Simulation summary

| Formula | Symmetry | System | Functional | Result | experiment |
|---|---|---|---|---|---|
| Al2 N3 Sc1 | P3m1 | +1% axial strain in the [0001] direction | DFT (PBEsol) | VRH shear modulus G 58.98 GPa; Hill-averaged Young's modulus 158.8 GPa; C11 307.1 GPa; C12 113.6 GPa; C13 84.66 GPa | - |
| vacancy-ordered double perovskite Cs2SnCl6 | Fm-3m | (001)-plane biaxial strain: -1% | DFT (r2SCAN) | average volume per atom 31.4 A^3/atom | unstrained Cs2SnCl6 (Fm-3m): volume 30.77 Å³/atom (diffraction) |